Computed values

Compound; Symmetry; Case; Method; Remark; Result; measured
BaAu2GeSe4; C222_1; -; a learned potential, harmonic, on a structure that the potential relaxed and DFT didn't; -; "lowest optical phonon at Γ (negative if imaginary) by a learned potential 23 cm⁻¹; highest phonon at Γ without the LO shift by a learned potential 287 cm⁻¹; lowest phonon among the waves that double the cell (negative if imaginary) by a learned potential 14 cm⁻¹; most imaginary phonon (negative, or 0 if there is none) by a learned potential 0 cm⁻¹; top of the phonon spectrum by a learned potential 288 cm⁻¹; mean phonon frequency by a learned potential 131 cm⁻¹"; -
hexagonal close-packed Pd; -; -; Meep, on r2SCAN; -; "wire-grid extinction ratio at 248 nm 18.9 dB; wire-grid transmittance at 248 nm 44 %"; -
ZnSc2O4 spinel; -; -; HSE06; -; "calculated least direct gap 4.89 eV; density 4.37 g/cm³; energy above competing phases 35 meV/atom"; -
CdCN2; R-3m; -; strained cells' stresses (r2SCAN); -; longitudinal modulus, as AMSET was given it 130 GPa; -
Mg2PtGa; P6_3/mmc; -; r²SCAN; -; formation energy -0.71 eV/atom; -
wurtsalt ZnZrN2; -; -; r²SCAN; -; volume 12.3 Å³/atom; -
Sr2Bi2Te5; P-3m1; -; r2SCAN+rVV10; -; lattice thermal conductivity in its best direction at 300 K by the Boltzmann equation in r2SCAN 2.14 W/(m K); -
NdBi2O4Cl; P4/mmm; -; r²SCAN; -; volume 17.5 Å³/atom; volume = 17.16 Å³/atom (diffraction)
BaFe2OS2; Pmmn; -; r²SCAN; -; formation energy -1.50 eV/atom; -
YO; Fm-3m; -; PBEsol; -; "logarithmic mean energy of the phonons that couple 19.1 meV; London penetration depth without defects 35 nm; coherence length without defects 44 nm; spread of the superconducting gap over the Fermi surface 57 %; product of λ and the phonons' mean square energy 691 meV²"; -
Ti3PtN; Cmcm; -; r2SCAN+rVV10, for the best-conducting or the mean polarisation; above a zero of ε1 at 3.25 eV that is too damped to count; energy of the lowest plasmon for the best-conducting or the mean polarisation 14.21 eV; -
ZrMoAl; Amm2; -; r²SCAN; -; volume 17.9 Å³/atom; -
Hg5Ga2Te8; I-4m2; -; HSE06; -; calculated least direct gap 0.81 eV; -
Sc2Fe3Co; R-3m; -; r²SCAN; -; net magnetic moment 1.13 μB/atom; -
YZr2N2; Immm; -; r²SCAN; -; formation energy -1.57 eV/atom; -
Mn3Pt5 (110); Cmmm; -; r²SCAN; -; work function 4.37 eV; -
MgZnTeSe; R3m; -; AMSET without the carriers' screening of phonons (r2SCAN's bands fitted to HSE06's, with spin-orbit coupling); -; "share of polar phonons in the pure crystal's scattering of holes at 600 K 93 %; ratio of the best axis's peak power factor with holes at 600 K by AMSET to the worst axis's at that doping 43.7; peak power factor with holes at 600 K by AMSET along the best axis 8.2 μW/(cm K²); conductivity with 10¹⁹ holes per cm³ at 600 K by AMSET 35 S/cm; mobility with 10¹⁹ holes per cm³ at 600 K by AMSET 22 cm²/(V s)"; -
CeAuIn; P-62m; -; r²SCAN; the magnetic order is undecided; net magnetic moment 0.39 μB/atom; -
CoZnGa2; P4_2/mnm; temperature: 300; Boltzmann equation in r2SCAN; "without scattering by electrons; metallic, and in good metals electrons carry most of the heat; the lattice part leaves out scattering by electrons, so may be too high"; "mean lattice thermal conductivity in r2SCAN at 300 K 2.56 W/(m K); lattice thermal conductivity in its worst direction at 300 K by the Boltzmann equation in r2SCAN 2.05 W/(m K); ratio of the best direction's lattice thermal conductivity to the worst's at 300 K by the Boltzmann equation in r2SCAN 1.38"; -
ScHf2N3; C2/m; -; r²SCAN; -; net magnetic moment 0.00 μB/atom; -
LaGdO2; R-3m; -; r²SCAN; -; "largest atomic moment 6.86 μB; magnetisation 0.00 T; size of the spin polarisation at Fermi level 0.00 %; lead of parallel spins over the best other order -8 meV per magnetic atom"; -
Mg3WN4; Pmn2_1; -; r²SCAN; -; "lattice thermal conductivity along a at 300 K by the Boltzmann equation in r2SCAN 38.42 W/(m K); lattice thermal conductivity along b at 300 K by the Boltzmann equation in r2SCAN 31.36 W/(m K); lattice thermal conductivity along c at 300 K by the Boltzmann equation in r2SCAN 40.54 W/(m K); free path beyond which half of the heat is carried at 300 K by the Boltzmann equation in r2SCAN 203.7 nm; mean lattice thermal conductivity with one isotope of each element at 300 K by the Boltzmann equation in r2SCAN 38.20 W/(m K); share of the heat-carrying phonons' scattering that is by four-phonon collisions at 300 K by the Boltzmann equation in r2SCAN 2.1 %"; -
Sc8HfN6; R-3; -; r²SCAN; -; volume 14.1 Å³/atom; -
Ti4Co3; R-3; (01-12) surface; r²SCAN; -; surface energy 2.24 J/m2; -
Cu2CdSnTe2S2; Fmm2; -; r²SCAN; -; "electron-phonon coupling λ with 0.05 holes per atom in r2SCAN 0.159; logarithmic mean energy of the phonons that couple with 0.05 holes per atom in r2SCAN 9.0 meV; superconducting temperature by anisotropic theory with 0.05 holes per atom in r2SCAN 0.0 K; superconducting temperature with 0.05 holes per atom in r2SCAN 0.0 K"; -
YSb3S6; P21/m; -; r2SCAN+rVV10; -; formation energy -0.80 eV/atom; -
ThCo2Ni3 (010); Cmmm; -; r²SCAN; -; surface energy 1.94 J/m2; -
BaIn2Bi; Cmcm; -; r2SCAN+rVV10; -; "density 7.34 g/cm³; energy above competing phases 68 meV/atom; cohesive energy 3.08 eV/atom; states at Fermi level 0.38 per eV per atom"; -
Ba2Cu2O3; C2/m; -; r²SCAN; -; "density 5.05 g/cm³; energy above competing phases 41 meV/atom; cohesive energy 4.75 eV/atom"; -
Sr2Ga2TaSbO10; P-1; -; r²SCAN; -; "shear modulus 54 GPa; Young's modulus 140 GPa"; -
Si2Te; Cmcm; shells: Te 5p; PBEsol-1/2 on Te 5p; -; excess of the least direct gap over the band gap in PBEsol-1/2 on Te 5p 0.01 eV; -
AlSbO3; P21/c; -; HSE06; -; formation energy -2.13 eV/atom; -